Simulation summary

Calculations on Ga₂AlP₂As [P3̄m1] with optB86b-vdW yield an average volume per atom of 17.5 A^3/atom.

With DFT-LDA, we obtain for ZrTe [I4₁md] an average volume per atom of 23.2 A^3/atom. As measured, ZrTe (P-6m2) has a volume of 23.63 Å³/atom (diffraction).

Calculations on In3Ga2As5 [R3m] (+3% biaxial strain in the (0001) plane) with DFT (PBEsol) yield an average volume per atom of 27.1 A^3/atom.

Calculations on Be₃Mg₃S₅Te [P3m1] with r2SCAN meta-GGA yield an average volume per atom of 19.9 A^3/atom.

With DFT (PBEsol), we obtain for Ba₃B₂Ti₃O₁₂ [P6̄2m] an average volume per atom of 12.6 A^3/atom. When it is measured, the volume is 13.03 Å³/atom (diffraction).

Calculations on InGa₂AlAs₄ [Pmm2] (biaxially strained by +1.6% in the (001) plane) with HSE06 hybrid DFT yield an average volume per atom of 24.6 A^3/atom.

With r²SCAN+rVV10, we obtain for CaNiZn₄ [P6̄m2] an average volume per atom of 16.1 A^3/atom.

With MACE-MPA-0 (machine-learned potential), we obtain for MoPd₃ [I4/mmm] an average volume per atom of 15.3 A^3/atom.

With r2SCAN meta-GGA, we obtain for Ba₂TeCl₂ [P3̄m1] an average volume per atom of 37.3 A^3/atom.

With HSE06+D3(BJ), we obtain for Al₄S₄TeSe [Cm] (biaxially strained by -1.5% in the (100) plane) an average volume per atom of 20.6 A^3/atom.

Calculations on wurtzite Si₀.₅Ge₀.₅ with PBE0-1/3+SOC yield an average volume per atom of 21.2 A^3/atom.

With HSE06 hybrid DFT, we obtain for GeO₂ [I4̄m2] an average volume per atom of 17.6 A^3/atom. In the lab, GeO2 (P42/mnm) shows a volume of 9.26 Å³/atom (diffraction).